Computed values

Hf3NiTc2 [No. 123] by DFT (r2SCAN) → volume per atom 16.8 Å3/atom
Rh6CuAl5 [Cmmm] by DFT (r2SCAN) → volume per atom 13.1 Å3/atom
In2V2O7 [P-1] by r2SCAN+U → volume per atom 13.3 Å3/atom
Ga15Ge8S8Tl [No. 5] by r2SCANh → volume per atom 22.4 Å3/atom
AsCoHf [No. 62] by DFT-PBEsol → volume per atom 14.4 Å3/atom
Ba3Br2CaP2 [No. 8] by DFT (r2SCAN) → volume per atom 35.1 Å3/atom
Se3SiY [No. 14] by r2SCAN+rVV10 → volume per atom 24.1 Å3/atom
InS6Sc3 [No. 15] by DFT (r2SCAN) → volume per atom 21.9 Å3/atom
Ni6W7 [No. 166] by DFT (r2SCAN) → volume per atom 13.2 Å3/atom
Ti2Rh6B [Fm-3m] by DFT (r2SCAN) → volume per atom 13.4 Å3/atom
BHf3Se3 [No. 11] by DFT (r2SCAN) → volume per atom 20.1 Å3/atom
Ba2P3Zn2 [No. 12] by r2SCAN+rVV10 → volume per atom 24.3 Å3/atom
RuCuGa2 [Fm-3m] by DFT (r2SCAN) → volume per atom 13.4 Å3/atom
RuGa3 [P42/mnm] by DFT (r2SCAN) → volume per atom 17.6 Å3/atom; vs measured: volume = 17.56 Å³/atom (diffraction)
Ge7Ni4Zr4 [No. 139], spin-restricted by DFT (r2SCAN) → volume per atom 15.3 Å3/atom
CrO4U [No. 60] by r2SCAN+U → volume per atom 12.2 Å3/atom; vs measured: volume = 12.09 Å³/atom (diffraction)
GeNaSbTe3 [No. 156] by r2SCAN+rVV10 → volume per atom 29.6 Å3/atom
Hg2CdZnS4 [I-4] by r2SCAN+rVV10 → volume per atom 23.7 Å3/atom
IrAsTe [P213] by r2SCAN+rVV10 → volume per atom 19.7 Å3/atom
Al2Ba5Sb6 [No. 55] by r2SCAN+rVV10 → volume per atom 36.8 Å3/atom
Hg2Te3Zn [No. 9] by HSE06+D3 → volume per atom 31.3 Å3/atom
Ta3C2 [Immm] by DFT (r2SCAN) → volume per atom 12.9 Å3/atom
B4MoY [No. 55] by DFT (r2SCAN) → volume per atom 10.6 Å3/atom; vs measured: volume = 10.51 Å³/atom (diffraction)
CuSbSe [No. 62] by r2SCANh → volume per atom 24.8 Å3/atom